DFT results

Formula, Symmetry, System, experimental value, Method, Remark, Calculated energy gap [eV]
kawazulite (Bi₂SeTe₂), -, -, "band gap 0.26 eV (tetradymite, rhombohedral, powder, 300 K, diffuse reflectance FT-IR)", DD-r²SCANH, -, 0.66
C₆H₆In₂F₂S₄, P1̄, at 1 GPa, -, r²SCANh, -, 4.07
Ba4Zr3O10, I4/mmm, at 4 GPa, -, HSE06, -, 4.76
C7H6Cl4N2O2, Cc, at 2 GPa, -, PBEsol+D3, -, 2.69
F₅Ni₂, C2/c, -, -, HSE06, -, 0.00
BeMn₃Te₄, P4̄m2, -, -, HSE06, -, 2.45
Cu₂HgS₂Se₂Sn, Fmm2, -, -, GGA-PBEsol, -, 0.00
Al₄InN₇Sc₂, R3m, biaxially strained by +1% in the (0001) plane, -, GGA-PBEsol, -, 1.57
MgSe₅Te₂Zn₆, R3m, biaxially strained by +1.6% in the (0001) plane, -, SCAN, -, 0.75
As₃PRu₂, Pm, biaxially strained by +1.2% in the (001) plane, -, TASK, -, 0.50
Ir₃MoTa₄, I4/mmm, in the Zr₄MoIr₃ lattice, -, HSE06, -, 0.00
Al₅CoHf, P4/mmm, -, -, HSE06, -, 0.00
As₄B₂GaIn, P1, biaxially strained by +0.75% in the (001) plane, -, evGW0@r²SCAN, -, 0.54
thortveitite-type Ge₂O₇Sc₂, -, at 6 GPa, -, r²SCAN50, -, 10.03
Te2Se, P63mc, +1.5% uniaxial strain along [0001], -, revM11, -, 4.39
cubic Na₃SbSe₄, I4̄3m, -, -, LDA, -, 0.76
CsS₃, P1̄, -, -, HSE06, -, 2.57
IrMnRhV, Pmmm, -, -, optB88-vdW, doubtful, 0.00
AsCu₃S₂Se₂, Fmm2, biaxially strained by +2.4% in the (100) plane, -, vdW-DF3-opt1, -, 0.00
GaN₅Sc₂Y₂, R3̄m, -, -, GW (G0W0 from HSE06), -, 1.16
BiO₃Si₂, Cmcm, -, -, HSE06, -, 0.00
Cs4RbKP2, P-62m, -, -, BEEF-vdW, doubtful: the gap is so narrow that the bands may be crossed or inverted, 0.10
BaO₆SrZr₂, P4/mmm, -, -, GGA-PBEsol, -, 3.22
Pd6CoSi7, P4/mmm, on the lattice of Ni6CoSi7, -, HSE06, -, 0.00